| crystal | space group | functional | remark | calculated widest band gap in the vicinity of the Fermi level [eV] | calculated HOMO-LUMO energy gap ΔEHL [eV] | experiment |
|---|---|---|---|---|---|---|
| fergusonite LaNbO4 | C2/c | BEEF-vdW | doubtful: this method may have relaxed the cell to another structure than the given one | 4.138 | 4.138 | band gap = 4.35 eV (monoclinic fergusonite, powder, UV-vis diffuse reflectance) |